First-principles data

MnAs [Pnma]
functional: optB88-vdW
volume: 14.4 Å³/atom

fcc elemental tantalum
functional: SCAN
volume: 18.1 Å³/atom
lab value: Ta (P-421m): volume 18.41 Å³/atom (diffraction)

GeSi2 [I-4m2, No. 119], +1% axial strain in the [001] direction
functional: GFN1-xTB (tight binding)
volume: 22.8 Å³/atom

lautite (CuAsS)
functional: DFT (r2SCAN)
volume: 19.3 Å³/atom
lab value: volume 19.35 Å³/atom (298 K, diffraction)

CaC2-type barium dicarbide
functional: WC
volume: 22.3 Å³/atom

δ-tungsten mononitride [P-6m2, No. 187], -1% axial strain in the [1-100] direction
functional: DFT-PBEsol
volume: 10.1 Å³/atom
lab value: unstrained WN (P-6m2): volume 10.23 Å³/atom (diffraction)

Mg3Zn3S5Se [P3m1, No. 156], -2.25% axial strain in the [11-20] direction
functional: PET-MAD-S 1.6 (machine-learned potential)
volume: 21.4 Å³/atom

Ca3PbF8 [Cmmm, No. 65], biaxially strained by +1.5% in the (001) plane
functional: PET-MAD-S 1.6 (machine-learned potential)
volume: 14.7 Å³/atom

PbAl2ZrO6 [I-42m, No. 121]
functional: DFT (r2SCAN)
volume: 10.3 Å³/atom

PbSi2Ge3 [Cm, No. 8], biaxially strained by +0.75% in the (100) plane
functional: DFT-PBE
volume: 25.6 Å³/atom

ZnSnN2 (zinc tin nitride) [P3m1, No. 156]
functional: PET-OMat-S (machine-learned potential)
volume: 14.0 Å³/atom

Ti4AlC2Sn [P-6m2, No. 187]
functional: DFT-PBEsol
volume: 14.1 Å³/atom

ordered InP0.5As0.5 [Pmn21, No. 31], +0.5% axial strain in the [100] direction
functional: SevenNet-0+D3(BJ) (machine-learned potential)
volume: 26.8 Å³/atom

SnSi2 [I-4m2, No. 119], biaxially strained by +1.6% in the (110) plane
functional: PET-MAD-S 1.6 (machine-learned potential)
volume: 25.1 Å³/atom

Ba2Zn3As2O2 [I4/mmm], +1.5% biaxial strain in the (100) plane
functional: PBEsol+D3
volume: 18.6 Å³/atom

ZrVCSn [P3m1, No. 156]
functional: PET-OMat-S (machine-learned potential)
volume: 19.5 Å³/atom

ordered Mg0.5Cd0.5S [R-3m, No. 166], P = 12 GPa
functional: DFT-PBE
volume: 17.1 Å³/atom

24R-carborundum [R3m, No. 160], biaxially strained by -3% in the (0001) plane
functional: DFT-PBEsol
volume: 9.8 Å³/atom
lab value: unstrained SiC (24-layer polytype, R3m): volume 10.37 Å³/atom (diffraction)

Pd2Ni2SiGe3 [Pm, No. 6], biaxially strained by +1.2% in the (001) plane
functional: DFT-PBEsol
volume: 14.5 Å³/atom

SnHf2SiO8 [Cmm2, No. 35]
functional: SevenNet-0+D3(BJ) (machine-learned potential)
volume: 11.3 Å³/atom

TaNbCN [Cm, No. 8]
functional: LAK
volume: 11.3 Å³/atom

Mg2SnGeO6 [R3]
functional: SevenNet-0 (machine-learned potential)
volume: 10.9 Å³/atom

In6S7 (hexaindium heptasulfide) [P21/m, No. 11], P = 6 GPa
functional: PET-OMat-S (machine-learned potential)
volume: 21.4 Å³/atom
lab value: In6S7 (P21/m) at ambient pressure: volume 22.86 Å³/atom (diffraction)

TaW6 [Fmmm, No. 69]
functional: EAM (force field)
volume: 16.1 Å³/atom